Calculated properties

## alpha-tin selenide, ε_biax = +1.2% in the (100) plane
PBE0@PBE results
remark: doubtful: the step to a band edge, which was taken from another method's bands, may not hold here
theoretical band gap: 1.67 eV
measured: unstrained SnSe (orthorhombic (GeS-type, Pnma)): band gap = 0.99 eV (single crystal, 20 K, x-polarised optical absorption)

## monoclinic HfO2 [P21/c]
PBE results
volume: 11.6 Å³/atom
measured: volume = 11.53 Å³/atom (diffraction)

## tetragonal lead titanate [P4/mbm, tetragonal]
TPSS results
remark: doubtful: it includes the strain energy of another functional's geometry
relative total energy (Pm-3m phase taken as zero): -0.07 meV atom⁻¹

## tetragonal NaAlNb2O6 [P4/mmm, tetragonal]
MACE-MPA-0 (machine-learned potential) results
softest optical mode frequency at q = 0 (negative if unstable): -181.2 cm-1

## rhombohedral CaZnC2O6 [R-3, rhombohedral]
AM05+U results
electron band mass: 1.00 m0

## Fe2AsI, isolated sheet
PBEsol results
net spin moment: 1.33 μB/atom

## romarchite (tin monoxide)
WC results
D(E) averaged from about 0.2 eV below to about 0.2 eV above EF: 0.041 states/eV per atom

## rhombohedral Sc4Al3N7 [R-3m, rhombohedral], ε_biax = -1.5% in the (0001) plane
PBEsol results
directionally averaged hole effective mass (harmonic mean): 0.457 m0
strain energy per atom: 8.207 meV atom⁻¹
average in-plane normal stress (+ tensile, − compressive): -8.786 GPa

## trigonal Ga2InN3 [P-3m1, trigonal], -2% [11-20] uniaxial strain
PBE results
strain energy per atom: 3.714 meV atom⁻¹
uniaxial stress (+ tensile, − compressive): -5.471 GPa

## rhombohedral Li2ClI [R-3m, rhombohedral]
HSE06@PBE results
theoretical direct gap Eg,dir: 4.269 eV

## tetragonal CsRbPb2I6 [P4/mmm, tetragonal]
PET-OMAD-S (machine-learned potential) results
ΔEf: -1.09 eV per atom

## orthorhombic ZrNiGeSi [Pmn21, orthorhombic]
PBEsol results
volume: 14.9 Å³/atom

## monoclinic ZrHfSi2 [P21/m, monoclinic]
PBEsol results
volume: 17.0 Å³/atom

## trigonal Mg2Mn2Nb2O9 [P-3c1, trigonal]
PBE+U results
volume: 11.7 Å³/atom

## hexagonal HfCo6Ge3Si3 [P-6m2, hexagonal]
MACE-MPA-0 (machine-learned potential) results
remark: without LO-TO splitting
highest Γ-point phonon frequency: 405 cm-1

## monoclinic silica [C2/c, monoclinic], ε_biax = +1.6% in the (010) plane
AM05 results
strain energy per atom: 1.288 meV atom⁻¹
average in-plane normal stress (+ tensile, − compressive): 1.333 GPa

## β-silicon carbide, ε_biax = -1% in the (001) plane
PBEsol results
theoretical direct gap Eg,dir: 4.438 eV
measured: unstrained SiC (3C, F-43m): smallest direct gap = 6.0 eV (298 K)

## orthorhombic BaSrZr2O6 [Amm2, orthorhombic]
PBEsol results
volume: 14.2 Å³/atom

## monoclinic AlInGa4N6 [Cm, monoclinic]
PBE results
directionally averaged hole effective mass (harmonic mean): 0.432 m0

## rhombohedral ScY2AlO6 [R3, rhombohedral], constrained to the ScIn2AlO6 lattice
LDA results
directionally averaged hole effective mass (harmonic mean): 1.508 m0

## LaYAl2O6 [P4/mmm], +0.75% shear strain between [110] and [001]
HSE06@PBE results
theoretical band gap: 4.85 eV

## PdSb2S6 [C2/m]
rev-vdW-DF2 results
ΔEf: -0.22 eV per atom

## tetragonal Ba2ZrTiO6 [P4/mmm, tetragonal], +1.5% [001] uniaxial strain
LDA results
theoretical direct gap Eg,dir: 2.027 eV

## Hf4CoCu [C2/m], +1.5% uniaxial strain along [010]
PBE results
lattice parameter a: 11.18 Å
lattice constant b: 3.228 Å
length of lattice vector c: 6.377 Å
density ρ: 12.61 g/cm³
avg. NN distance rNN: 2.785 Å
minimum first-shell distance around Cu: 2.814 Å

## GaSe [I4/mcm], -1.2% uniaxial strain along [110]
r2SCAN results
theoretical direct gap Eg,dir: 0.266 eV
measured: unstrained GaSe (phase not stated): smallest direct gap = 2.11 eV (77 K, at zone centre, electroreflectance)

## tetragonal rutile tin dioxide
LDA results
softest optical mode frequency at q = 0 (negative if unstable): 106.0 cm-1

## Ge5Si3 [P3m1], at 2 GPa
GFN1-xTB (tight binding) results
volume: 22.8 Å³/atom

## Nb2S5 [C2]
PBE results
volume: 26.9 Å³/atom

## MgNiZn [Imma], at 3 GPa
LDA results
theoretical band gap: 0.00 eV

## monoclinic Li6LaYSb4 [P2/m, monoclinic]
PBE results
density ρ: 4.700 g/cm³
avg. NN distance rNN: 2.836 Å
lattice parameter a: 7.315 Å
lattice constant b: 4.600 Å
length of lattice vector c: 7.944 Å
β (conventional cell): 90.13 deg

## AlGa3B4N4P4 [P-6m2]
PBE+D3(BJ) results
volume: 14.7 Å³/atom

## orthorhombic WMo3S8 [Pmm2, orthorhombic], (010)-plane biaxial strain: +1.5%, cell clamped out of plane
rev-vdW-DF2 results
directionally averaged hole effective mass (harmonic mean): 0.715 m0
strain energy per atom: 6.461 meV atom⁻¹
average in-plane normal stress (+ tensile, − compressive): 3.999 GPa